Computed values

1. Sr2TeSe2 (space group I4/mmm), at 4 GPa: HSE06 lattice constant a 4.196 Å, lattice constant c 16.04 Å, density 5.420 g/cm³, mean distance to the nearest neighbour 2.887 Å, shortest distance from Te to its first shell of neighbours 2.783 Å, longest distance from Te to its first shell of neighbours 2.783 Å
2. Ta2Te3 (space group C2/m), -0.5% biaxial strain in the (001) plane: r2SCAN+D3(BJ) lattice constant a 14.53 Å, lattice constant b 3.499 Å, lattice constant c 12.23 Å, density 9.488 g/cm³, mean distance to the nearest neighbour 2.798 Å, shortest distance from Te to its first shell of neighbours 2.775 Å [experimental value: Ta2Te3 (C2/m): b = 3.5, c = 12.237 Å (powder, Guinier X-ray diffraction, on the paper's own axes)]
3. TlGdS2 (space group R-3m): PBEsol lattice constant a 4.006 Å, lattice constant c 22.05 Å, density 6.921 g/cm³, mean distance to the nearest neighbour 2.859 Å [experimental value: a = 4.052, c = 22.404 Å (polycrystal, X-ray diffraction)]
4. La2CuO4 (space group Cmce), -1% biaxial strain in the (001) plane: r2SCAN lattice constant a 5.258 Å, lattice constant b 12.99 Å, lattice constant c 5.539 Å, density 7.115 g/cm³, mean distance to the nearest neighbour 2.143 Å, shortest distance from O to its first shell of neighbours 1.914 Å [experimental value: La2CuO4 (Cmce): a = 5.356 Å (X-ray powder diffraction, on the paper's own axes); unstrained La2CuO4 (Cmce): density = 7.03 g/cm³ (single crystal, annealed in N2)]
5. Co3RuSc4 (space group P4/mmm): PBEsol lattice constant a 3.104 Å, lattice constant c 12.36 Å, density 6.381 g/cm³, mean distance to the nearest neighbour 2.676 Å
6. ZrS3 (space group Cmcm), +1.5% uniaxial strain along [001]: HSE06+D3 lattice constant a 5.105 Å, lattice constant b 18.44 Å, lattice constant c 3.675 Å, density 3.598 g/cm³, mean distance to the nearest neighbour 2.327 Å, shortest distance from Zr to its first shell of neighbours 2.605 Å [experimental value: unstrained ZrS3 (P21/m): density = 3.82 g/cm³]
7. CrPd2Ag (space group P4/mmm), at 16 GPa: PBEsol lattice constant a 3.865 Å, lattice constant c 3.659 Å, density 11.32 g/cm³, mean distance to the nearest neighbour 2.661 Å
8. Ta6NbWC4N4 (space group Fmm2): r2SCAN lattice constant a 5.743 Å, lattice constant b 5.952 Å, lattice constant c 20.58 Å, density 13.85 g/cm³, mean distance to the nearest neighbour 2.219 Å, shortest distance from W to its first shell of neighbours 2.233 Å
9. NiVLa2O6 (space group R-3), -0.5% biaxial strain in the (0001) plane: r2SCAN (remark: not the ground state) lattice constant a 5.542 Å, lattice constant c 13.22 Å, density 6.849 g/cm³, mean distance to the nearest neighbour 2.032 Å, shortest distance from La to its first shell of neighbours 2.407 Å, longest distance from La to its first shell of neighbours 2.407 Å
10. HgPbCdMgSe4 (space group I-4), at 3 GPa: HSE06 lattice constant a 6.162 Å, lattice constant c 12.28 Å, density 6.128 g/cm³, mean distance to the nearest neighbour 2.604 Å, shortest distance from Se to its first shell of neighbours 2.536 Å, longest distance from Se to its first shell of neighbours 2.885 Å
11. Al4PAs3 (space group Amm2): r2SCAN lattice constant a 3.977 Å, lattice constant b 7.955 Å, lattice constant c 11.25 Å, density 3.393 g/cm³, mean distance to the nearest neighbour 2.417 Å
12. orthorhombic Al6Mn, -1.5% uniaxial strain along [001]: r2SCAN lattice constant a 7.502 Å, lattice constant b 6.437 Å, lattice constant c 8.600 Å, density 3.467 g/cm³, mean distance to the nearest neighbour 2.477 Å, shortest distance from Mn to its first shell of neighbours 2.414 Å [experimental value: Al6Mn (Cmcm): a = 7.552, b = 6.498, c = 8.87 Å (on the paper's own axes); unstrained Al6Mn (Cmcm): density = 3.3065 g/cm³ (single crystal, contains slight Zn, Zn0.03Mn0.96Al6, X-ray density)]
13. CuSrO6I (space group P-31c), -2% biaxial strain in the (0001) plane: r2SCAN lattice constant a 5.042 Å, lattice constant c 10.96 Å, density 5.152 g/cm³, mean distance to the nearest neighbour 1.954 Å, shortest distance from Sr to its first shell of neighbours 2.519 Å, longest distance from Sr to its first shell of neighbours 2.519 Å
14. Hf2ZrSe4Te2 (space group Cm): r2SCAN+D3(BJ) lattice constant a 19.90 Å, lattice constant b 3.831 Å, lattice constant c 6.439 Å, density 6.897 g/cm³, mean distance to the nearest neighbour 2.707 Å, β of the conventional cell 90.24 °
15. NbSi7C8 (space group P3m1): r2SCAN lattice constant a 3.105 Å, lattice constant c 20.70 Å, density 3.705 g/cm³, mean distance to the nearest neighbour 1.901 Å
16. Ni5Pt7 (space group Pmm2): PBEsol lattice constant a 2.695 Å, lattice constant b 8.002 Å, lattice constant c 7.400 Å, density 17.26 g/cm³, mean distance to the nearest neighbour 2.565 Å, shortest distance from Ni to its first shell of neighbours 2.533 Å
17. Sc2Hf3N4 (space group P-3m1): r2SCAN lattice constant a 3.200 Å, lattice constant c 12.96 Å, density 9.847 g/cm³, mean distance to the nearest neighbour 2.238 Å
18. Co6WTa (space group Pmm2), +1% biaxial strain in the (001) plane: PBEsol lattice constant a 4.096 Å, lattice constant b 5.132 Å, lattice constant c 4.402 Å, density 12.89 g/cm³, mean distance to the nearest neighbour 2.478 Å, shortest distance from W to its first shell of neighbours 2.521 Å
19. HgZnO2 (space group R-3m), -1.6% biaxial strain in the (10-10) plane: HSE06 (remark: doubtful: a label or description may not fit the structure that was computed) lattice constant a 3.260 Å, lattice constant c 17.83 Å, density 9.297 g/cm³, mean distance to the nearest neighbour 2.002 Å, shortest distance from Hg to its first shell of neighbours 1.963 Å, longest distance from Hg to its first shell of neighbours 1.963 Å
20. Gd3S2F4 (space group I4/mmm), -1.5% uniaxial strain along [001]: PBEsol lattice constant a 3.885 Å, lattice constant c 19.05 Å, density 7.065 g/cm³, mean distance to the nearest neighbour 2.495 Å, shortest distance from Gd to its first shell of neighbours 2.335 Å, longest distance from Gd to its first shell of neighbours 2.808 Å
21. Sc4SeS2 (space group R-3m): r2SCAN lattice constant a 3.669 Å, lattice constant c 35.84 Å, density 3.851 g/cm³, mean distance to the nearest neighbour 2.592 Å
22. Co8AgNiPt2 (space group P2/m), -1% uniaxial strain along [010]: PBEsol lattice constant a 5.172 Å, lattice constant b 3.526 Å, lattice constant c 8.185 Å, density 12.03 g/cm³, mean distance to the nearest neighbour 2.461 Å, shortest distance from Ag to its first shell of neighbours 2.586 Å
23. Al2YLaO6 (space group Imm2): r2SCAN lattice constant a 5.297 Å, lattice constant b 7.481 Å, lattice constant c 5.318 Å, density 5.954 g/cm³, mean distance to the nearest neighbour 1.983 Å
24. CrPd2 (space group P21/m): PBEsol lattice constant a 3.760 Å, lattice constant b 3.907 Å, lattice constant c 6.032 Å, density 10.44 g/cm³, mean distance to the nearest neighbour 2.642 Å, β of the conventional cell 108.0 °